First-principles data

Within r²SCANh, SrCu₂GeSe₄ [Ama2] is found to have a magnetic moment per atom of 0.00 μB per atom. Na2O [Fm-3m] was studied in r²SCAN+U, where its magnetic moment per atom equals 0.00 μB per atom. LiBa₂Cu [P6₃/mmc] was studied in vdW-DF3-opt2, where its magnetic moment per atom equals 0.00 μB per atom. Within r²SCAN, Sr₂SiO₄ [Imma] is found to have a magnetic moment per atom of 0.00 μB per atom. Ca₃Ga₃N₅ [P1̄] was studied in r²SCAN, where its magnetic moment per atom equals 0.00 μB per atom. Sr3Ga2O6 [R-3m] was studied in r²SCAN, where its magnetic moment per atom equals 0.00 μB per atom. Within r²SCAN+rVV10, Tl₂Ag₂GeTe₄ [P2/c] is found to have a magnetic moment per atom of 0.00 μB per atom. TiTa₃ [Amm2] was studied in r²SCAN, where its magnetic moment per atom equals 0.00 μB per atom. epsilon-Ag₂V₄O₁₁ was studied in r²SCAN+rVV10, where its magnetic moment per atom equals 0.00 μB per atom. Within r²SCAN, Mg2NiIr5B2 [P4/mbm] (remark: the magnetic order is undecided) is found to have a magnetic moment per atom of 0.00 μB per atom. KYGeS₄ [P2₁] was studied in r²SCAN, where its magnetic moment per atom equals 0.00 μB per atom. In experiments on MnFeB2 (alloy, Pnma), the saturation moment per atom is 0.6816 μB (magnetometry). MnFeB2 [P21/m] was studied in r²SCAN, where its magnetic moment per atom equals 1.04 μB per atom. Within r²SCAN, BaMg₂Pb₂ [P4/nmm] is found to have a magnetic moment per atom of 0.00 μB per atom. Within HSEsol, CdZn₂Te₃ [Imm2] is found to have a magnetic moment per atom of 0.00 μB per atom. Within r²SCAN, SrZn₂Sn₂ [P2₁/m] is found to have a magnetic moment per atom of 0.00 μB per atom. Ni3CuN [Pm-3m] was studied in r²SCAN, where its magnetic moment per atom equals 0.20 μB per atom. BaZn₂(BO₃)₂ [P2₁2₁2₁] was studied in r²SCAN, where its magnetic moment per atom equals 0.00 μB per atom. Within r²SCAN+rVV10, AgBF₄ [Pnma] is found to have a magnetic moment per atom of 0.00 μB per atom. HgCl₂ [Pnma] was studied in rev-vdW-DF2, where its magnetic moment per atom equals 0.00 μB per atom. Within r²SCAN+rVV10, K₂Cu₂Te₅ [Cmcm] is found to have a magnetic moment per atom of 0.00 μB per atom. Within HSE, Sr₃Al₂O₆ [P2₁] is found to have a magnetic moment per atom of 0.00 μB per atom. Within revTPSS, VCr [Pm-3m] is found to have a magnetic moment per atom of 0.00 μB per atom. Ni2SiO4 [Pnma] was studied in r²SCAN, where its magnetic moment per atom equals 0.00 μB per atom. Within revTPSS, CaAg₄Al [Cmmm] is found to have a magnetic moment per atom of 0.00 μB per atom.